crystal, space group, case, method, remark, top optical phonon [cm⁻¹], experimental value
2H-Si0.5Ge0.5, -, +2.4% [11-20]/[0001] shear strain, GGA-PBEsol, without LO-TO splitting, 404, "Si0.5Ge0.5 (diamond-type random alloy, Fd-3m): highest zone-centre phonon = 490 cm⁻¹ (film, 300 K, Raman scattering)"
Cd2Mg2S3Se, No. 156, -, GGA-PBEsol, without LO-TO splitting, 360, -
Zr4CN, No. 65, -, GGA-PBEsol, without LO-TO splitting, 596, -
HfSnSi2O7, No. 5, -, GGA-PBEsol, without LO-TO splitting, 991, -
ordered Hg0.5Zn0.5Te, No. 115, -, GGA-PBEsol, without LO-TO splitting, 175, -
Cu4SiP, R-3m, -, GGA-PBEsol, without LO-TO splitting, 349, -
Cr5Ti, No. 12, biaxially strained by -2.4% in the (010) plane, HSEsol, without LO-TO splitting, 404, -
Hf4PdGa, I422, -, GGA-PBEsol, without LO-TO splitting, 253, -
NbNi2Zn, P4/mmm, -, GGA-PBEsol, without LO-TO splitting, 258, -
Ga2ScN3, No. 44, -, GGA-PBEsol, without LO-TO splitting, 636, -
YNaAs2O7, No. 5, -, SevenNet-l3i5 (machine-learned potential), without LO-TO splitting, 868, -
Sc2BiLaO6, No. 146, lattice parameters set to LaBiAl2O6 values, GGA-PBEsol, without LO-TO splitting, 886, -
BiInO4, No. 65, biaxially strained by -1.5% in the (001) plane, r²SCAN, without LO-TO splitting, 701, -
InAlS2, I4/mcm, -, AM05, without LO-TO splitting, 514, -
layered hexagonal MoMgN2, -, -1% uniaxial deformation along [0001], r²SCAN, without LO-TO splitting, 802, -
HfRuI6, P-31m, -1.5% biaxial strain in the (0001) plane, rVV10, without LO-TO splitting, 188, -
Al3Pt4La, No. 166, biaxially strained by +0.75% in the (11-20) plane, r²SCAN, without LO-TO splitting, 340, -
Ga2AlNO7, No. 8, -, r²SCAN, without LO-TO splitting, 1396, -
NbTa2C3, No. 129, -, PET-OMat-S (machine-learned potential), without LO-TO splitting, 599, -
Ta2InLuO8, No. 8, -, r²SCAN, without LO-TO splitting, 894, -
Na2TiCrS4, P2/m, -, MACE-MPA-0 (machine-learned potential), without LO-TO splitting, 306, -
B7As2Sb5, No. 160, -, MACE-MPA-0+D3(BJ) (machine-learned potential), without LO-TO splitting, 497, -
4Hb-TaS2, No. 194, -, HSE06+D3(BJ), without LO-TO splitting, 417, "TaS2 (2H, P63/mmc): highest zone-centre phonon = 400 cm⁻¹ (Raman spectroscopy)"
Hg2GeSiAs4, No. 82, +2% uniaxial deformation along [001], SOGGA, without LO-TO splitting, 366, -
Sr4Ti3O10, I4/mmm, -1% biaxial strain in the (001) plane, GGA-PBEsol, without LO-TO splitting, 718, -
Zn3SSe2, P3m1, -, r²SCAN, without LO-TO splitting, 331, -
La2Rh2Ag, P2/m, -2.4% biaxial strain in the (001) plane, PET-MAD-S 1.6 (machine-learned potential), without LO-TO splitting, 157, -
ZnRu2W, No. 225, external pressure of 5 GPa, vdW-DF3-opt1, without LO-TO splitting, 251, -
KSc2NbO6, R3, -, MACE-MPA-0 (machine-learned potential), without LO-TO splitting, 662, -
Ti2LaKO6, No. 12, "+2% uniaxial deformation along [010], cell otherwise fixed", r²SCAN, without LO-TO splitting, 830, -
CuAu-type InCuS2, -, "under biaxial strain of +3% in the (100) plane, other dimensions fixed", r²SCAN, without LO-TO splitting, 280, unstrained InCuS2 (I-42d): highest zone-centre phonon = 328 cm⁻¹ (infrared spectroscopy)
InCuMg, No. 216, -, HSE, without LO-TO splitting, 216, -